Simulation summary

When disodium dimolybdate (Na2Mo2O7) (P-1) is calculated with DFT-PBEsol, the VRH shear modulus G is 10.12 GPa, the Young's modulus (Voigt–Reuss–Hill average) is 28.28 GPa, the Poisson's ratio (Voigt–Reuss–Hill average) is 0.397, the longitudinal sound speed in the polycrystalline material is 4.014 km s⁻¹ and the shear sound speed (polycrystalline) is 1.658 km s⁻¹. We ran PET-OMat-S (machine-learned potential) on Mg3Cu4Al (I4/mmm) and found that its VRH shear modulus G is 41.89 GPa, its Young's modulus (Voigt–Reuss–Hill average) is 106.8 GPa, its c11 is 156.4 GPa, its c12 is 16.73 GPa, its c13 is 65.60 GPa and its c33 is 103.5 GPa. We ran PET-MAD-S 1.6 (machine-learned potential) on Sb2Au2Sn (P3m1) and found that its VRH shear modulus G is 12.30 GPa, its Young's modulus (Voigt–Reuss–Hill average) is 34.57 GPa, its c11 is 73.33 GPa, its c12 is 46.72 GPa, its c13 is 58.95 GPa and its c33 is 77.57 GPa. When PbSnSTe (P4/mmm) is calculated with PET-MAD-S 1.6 (machine-learned potential), the VRH shear modulus G is 22.84 GPa, the Young's modulus (Voigt–Reuss–Hill average) is 58.84 GPa, the c11 is 79.93 GPa, the c12 is 51.65 GPa, the c13 is 10.69 GPa and the c33 is 110.5 GPa. When Au2InSeS2 (Cc) is calculated with PET-OMAD-S (machine-learned potential), the VRH shear modulus G is 14.24 GPa, the Young's modulus (Voigt–Reuss–Hill average) is 37.38 GPa, the Poisson's ratio (Voigt–Reuss–Hill average) is 0.313, the longitudinal sound speed in the polycrystalline material is 2.550 km s⁻¹, the shear sound speed (polycrystalline) is 1.330 km s⁻¹ and the θ_D from the mean sound velocity is 157.1 K. When Al2Se5 (C2/m) is calculated with PET-MAD-S 1.6+D3(BJ) (machine-learned potential), the VRH shear modulus G is 14.46 GPa, the Young's modulus (Voigt–Reuss–Hill average) is 35.65 GPa and the Poisson's ratio (Voigt–Reuss–Hill average) is 0.233. We ran Stillinger-Weber (force field) on Cd2HgS2Se (Imm2) and found that its VRH shear modulus G is 32.13 GPa, its Young's modulus (Voigt–Reuss–Hill average) is 81.63 GPa, its Poisson's ratio (Voigt–Reuss–Hill average) is 0.270, its longitudinal sound speed in the polycrystalline material is 4.097 km s⁻¹, its shear sound speed (polycrystalline) is 2.298 km s⁻¹ and its θ_D from the mean sound velocity is 257.5 K. We ran DFT-PBEsol on BaTeF6 (C2) and found that its VRH shear modulus G is 12.57 GPa, its Young's modulus (Voigt–Reuss–Hill average) is 33.50 GPa, its Poisson's ratio (Voigt–Reuss–Hill average) is 0.333, its longitudinal sound speed in the polycrystalline material is 3.271 km s⁻¹ and its shear sound speed (polycrystalline) is 1.637 km s⁻¹. We ran PET-OMat-S (machine-learned potential) on Ti3Ni2Zn (P4/mmm) and found that its VRH shear modulus G is 37.46 GPa, its Young's modulus (Voigt–Reuss–Hill average) is 103.0 GPa, its c11 is 168.4 GPa, its c12 is 120.7 GPa, its c13 is 124.5 GPa and its c33 is 153.4 GPa. We ran PET-OMat-S (machine-learned potential) on Cu4CdHgI8 (Amm2) and found that its VRH shear modulus G is 8.70 GPa, its Young's modulus (Voigt–Reuss–Hill average) is 22.31 GPa, its Poisson's ratio (Voigt–Reuss–Hill average) is 0.282, its longitudinal sound speed in the polycrystalline material is 2.291 km s⁻¹, its shear sound speed (polycrystalline) is 1.262 km s⁻¹ and its θ_D from the mean sound velocity is 128.8 K. When RbIrS2 (P-3m1) is calculated with MACE-MPA-0+D3(BJ) (machine-learned potential), the VRH shear modulus G is 43.87 GPa, the Young's modulus (Voigt–Reuss–Hill average) is 111.1 GPa, the c11 is 156.9 GPa, the c12 is 55.38 GPa, the c13 is 42.56 GPa and the c33 is 125.1 GPa. We ran SevenNet-l3i5 (machine-learned potential) on Ru2NiSnSi2 (P4/mmm) (keeping the Ru2NiGeSi2 lattice) (remark: doubtful: a control may not isolate what it is meant to, or may not be quite as described) and found that its VRH shear modulus G is 52.59 GPa, its Young's modulus (Voigt–Reuss–Hill average) is 148.4 GPa, its c11 is 350.2 GPa, its c12 is 269.6 GPa, its c13 is 241.4 GPa and its c33 is 315.4 GPa. We ran PET-OMAD-S (machine-learned potential) on BeCdPb2As4 (I-4) and found that its VRH shear modulus G is 20.56 GPa, its Young's modulus (Voigt–Reuss–Hill average) is 54.43 GPa, its c11 is 67.90 GPa, its c12 is 41.45 GPa, its c13 is 43.11 GPa and its c33 is 71.70 GPa. We ran DFT-PBEsol on Ca2HfO4 (I4/mmm) (P = 15 GPa) and found that its VRH shear modulus G is 84.95 GPa, its Young's modulus (Voigt–Reuss–Hill average) is 223.2 GPa, its c11 is 424.6 GPa, its c12 is 72.15 GPa and its c13 is 111.6 GPa. We ran MACE-MPA-0 (machine-learned potential) on Ir2PtAl3 (Cmmm) and found that its VRH shear modulus G is 85.94 GPa, its Young's modulus (Voigt–Reuss–Hill average) is 231.0 GPa, its Poisson's ratio (Voigt–Reuss–Hill average) is 0.344, its longitudinal sound speed in the polycrystalline material is 5.272 km s⁻¹, its shear sound speed (polycrystalline) is 2.573 km s⁻¹ and its θ_D from the mean sound velocity is 356.4 K. When MgTaCo2 (Fm-3m) is calculated with EAM (force field), the VRH shear modulus G is 35.63 GPa, the Young's modulus (Voigt–Reuss–Hill average) is 98.18 GPa, the c11 is 157.4 GPa, the c12 is 122.0 GPa, the c44 is 56.74 GPa and the Poisson's ratio (Voigt–Reuss–Hill average) is 0.378. When Mg2BeCd2HgSe6 (Pm) is calculated with PET-OMat-S (machine-learned potential), the VRH shear modulus G is 16.98 GPa, the Young's modulus (Voigt–Reuss–Hill average) is 45.46 GPa, the Poisson's ratio (Voigt–Reuss–Hill average) is 0.339, the longitudinal sound speed in the polycrystalline material is 3.743 km s⁻¹, the shear sound speed (polycrystalline) is 1.848 km s⁻¹ and the θ_D from the mean sound velocity is 206.8 K. When Nb6Mo5Co (Immm) is calculated with PET-OMat-S (machine-learned potential), the VRH shear modulus G is 68.56 GPa, the Young's modulus (Voigt–Reuss–Hill average) is 185.1 GPa, the Poisson's ratio (Voigt–Reuss–Hill average) is 0.350, the longitudinal sound speed in the polycrystalline material is 5.691 km s⁻¹, the shear sound speed (polycrystalline) is 2.736 km s⁻¹ and the θ_D from the mean sound velocity is 359.3 K. When BaZrAs2 (P63/mmc) is calculated with SevenNet-l3i5 (machine-learned potential), the VRH shear modulus G is 28.96 GPa, the Young's modulus (Voigt–Reuss–Hill average) is 75.91 GPa, the c11 is 94.51 GPa, the c12 is 43.69 GPa, the c13 is 55.43 GPa and the c33 is 109.0 GPa. We ran SevenNet-l3i5 (machine-learned potential) on ZrNi2Si2 (I4/mmm) and found that its VRH shear modulus G is 55.17 GPa, its Young's modulus (Voigt–Reuss–Hill average) is 150.4 GPa, its c11 is 236.8 GPa, its c12 is 144.3 GPa, its c13 is 155.9 GPa and its c33 is 264.3 GPa. When IrSb2 (Fm-3m) is calculated with PET-MAD-S 1.6 (machine-learned potential), the VRH shear modulus G is 23.22 GPa, the Young's modulus (Voigt–Reuss–Hill average) is 65.31 GPa, the c11 is 185.2 GPa, the c12 is 82.32 GPa, the c44 is 12.73 GPa and the Poisson's ratio (Voigt–Reuss–Hill average) is 0.407. We ran SevenNet-l3i5 (machine-learned potential) on MnTe (I4/m) (remark: doubtful: the cell is unstable against strain in DFT) and found that its VRH shear modulus G is 11.60 GPa, its Young's modulus (Voigt–Reuss–Hill average) is 30.31 GPa, its c11 is 34.54 GPa, its c12 is 14.48 GPa, its c13 is 18.43 GPa and its c33 is 83.72 GPa. As measured, MnTe (F-43m) has a Young's modulus of 34 GPa (film, nanoindentation on the). We ran PET-OMat-S (machine-learned potential) on Fe2ZnSn4 (R-3m) (remark: not the ground state) and found that its VRH shear modulus G is 24.52 GPa, its Young's modulus (Voigt–Reuss–Hill average) is 61.98 GPa, its c11 is 69.91 GPa, its c12 is 31.45 GPa, its c13 is 21.59 GPa and its c33 is 108.4 GPa. We ran DFT (r2SCAN) on Sr2BiI (P4/mmm) and found that its VRH shear modulus G is 17.37 GPa, its Young's modulus (Voigt–Reuss–Hill average) is 43.10 GPa, its c11 is 45.35 GPa, its c12 is 23.92 GPa, its c13 is 6.23 GPa and its c33 is 88.70 GPa.